In experiments on GaAl3O6 (alloy, R-3c), the band gap is 7.88 eV (film, XPS energy-loss onset). At the GW (G0W0 from PBE) level, GaAl3O6 (R3) shows a calculated band gap Eg of 7.36 eV.
At the rVV10 level, trigonal TiSSe (#164) (using the SnSSe cell parameters) shows a calculated band gap Eg of 0.00 eV.
According to HSE06@PBE, monoclinic ZrPtS4 (zirconium platinum sulfide) (#10) (uniaxially strained by -1.2% along [010]) has a calculated band gap Eg of 1.28 eV.
When unstrained ZnO (P63mc) is measured, the band gap is 3.24 eV (powder, diffuse reflectance). At the HSE06@PBE level, wurtzite zinc oxide (#186) (uniaxially strained by -2% along [11-20]) shows a calculated band gap Eg of 2.41 eV.